Simulation summary

r²SCAN gives Au5Ag6Ga (Immm) a ΔH_f of -0.07 eV atom⁻¹.
HSE06 predicts that a (11-20) film of CuO2Br (about 9 Å thick (on the ordered crystal's own axes), with Ni for the outermost Cu) has a DOS within ~0.2 eV of E_F of 0.234 states/eV per atom, a spin polarization near E_F of -2.57 % and a max. atomic spin moment m_s of 1.295 μ_B.
EAM (force field) gives Ti6MoCo5 (Immm) a V/N of 14.7 Å3/atom.
PBEsol predicts that In2BiO5 (C2/c) (remark: doubtful: the cell's symmetry or starting geometry may have kept it from a lower structure) has a DOS within ~0.4 eV of E_F of 0.263 states/eV per atom.
HISS gives the (101) surface plane of Ti3IrRh2 (P4/mmm) (8.4 Å slab) a DOS within ~0.2 eV of E_F of 0.328 states/eV per atom.
r²SCAN gives a substitutional Bi impurity at the Se site (3-fold site) in γ-Sr2GeSe4 (substitution level 1/16) a theoretical largest spacing between adjacent energy levels near the Fermi level of 0.606 eV and a theoretical E_gap (HOMO-LUMO) of 0.606 eV. Experimentally, undoped Sr2GeSe4 (Ama2) has a band gap of 2.0 eV (optical).
r2SCAN+rVV10 gives the (100) surface of Cd5SSe4 (I-4m2) (8.5 Å film) a surface energy γ of 0.48 J m⁻².
PBEsol predicts that the (100) surface plane of Ta3Mo (Pmma) (9.2 Å slab) has a work function φ of 4.78 eV.
r2SCAN+rVV10 predicts that a neutral O interstitial in CoCu2Al4 (R-3m) (28-atom cell) has a DOS within ~0.4 eV of E_F of 0.388 states/eV per atom, a spin polarization near E_F of -23.75 %, a cell spin magnetic moment of 3.687 μ_B and a max. atomic spin moment m_s of 1.051 μ_B.
vdW-DF2 gives the (110) surface plane of NiCuAl2 (Fm-3m) (4.1 Å slab) (remark: doubtful) a DOS within ~0.2 eV of E_F of 0.320 states/eV per atom.
r2SCAN+SOC gives the (101) surface plane of Cu2SiSe4 (I-42m) (14.2 Å slab) a work function φ of 5.68 eV.
HSE06 predicts that a (100) film of Nb3W4Mo4 (about 14 Å thick (on the ordered crystal's own axes), with Al for the outermost W) has a DOS within ~0.2 eV of E_F of 0.563 states/eV per atom.
PBEsol gives a substitutional Ni impurity at the Fe site in Fe3Sn (P63/mmc) (substitution level 1/18) a lattice parameter a of 5.340 Å, a c of 4.254 Å, an average distance from the dopant site to its 12 nearest neighbors of 2.638 Å and a lattice volume change on a per-atom basis of -0.244 %.
PBEsol+DMFT predicts that a neutral vacant Co site (site 1 of 4) in NbMoCo8Al2 (P3m1) (36-site supercell) has a highest long-lived on-site d-electron moment in the paramagnetic (PM) phase of 0.755 μ_B and a largest instantaneous d-shell moment m_inst of 1.829 μ_B.
HSE06 predicts that the (010) surface plane of Ba2Zn2PAsO (Cm) (6.1 Å slab) has an E_vac − E_VBM of 4.07 eV.
PET-MAD-S 1.6 (machine-learned potential) gives Y4InS3 (I4/mmm) an elastic tensor component C44 of 8.72 GPa, a Γ-point frequency of the computational cell's topmost phonon branch of 266.9 1/cm, a Poisson's ratio (Hill) of 0.334, a polycrystalline P-wave velocity of 4.474 km/s, an isotropic aggregate V_S of 2.235 km/s and a θ_D from elastic constants of 259.8 K.
LDA predicts that the (010) surface plane of Zr2TiC2 (C2/m) (7.0 Å slab) has a DOS within ~0.2 eV of E_F of 0.553 states/eV per atom.
HSE06 gives MgLa2Pt3Sn4 (C222) a DOS within ~0.4 eV of E_F of 0.313 states/eV per atom.
SOGGA gives the (100) surface plane of Mn2AlSi (I4/mmm) (5.6 Å slab) a DOS within ~0.2 eV of E_F of 0.625 states/eV per atom, a spin polarization near E_F of -15.57 % and a max. atomic spin moment m_s of 3.202 μ_B.
sX-LDA gives the (010) surface plane of ordered Mg0.5Cd0.5S0.75Se0.25 (Cm) (4.1 Å slab) an E_vac − E_CBM of 3.60 eV.
r²SCAN gives the (001) surface plane of YTiF6 (Fm-3m) (8.2 Å slab) an E_vac − E_CBM of 3.45 eV.
LDA gives BaCaZn (P4/mmm) a DOS within ~0.4 eV of E_F of 0.839 states/eV per atom.
HSE12s predicts that the (10-10) surface of MnAl5 (P-62m) (4.0 Å film) has a max. atomic spin moment m_s of 4.078 μ_B.
HSE06 predicts that the (010) surface of BaCu2Ga5 (Immm) (17.7 Å film) (remark: doubtful: it includes the strain energy of another functional's geometry) has a surface energy γ of 0.92 J m⁻².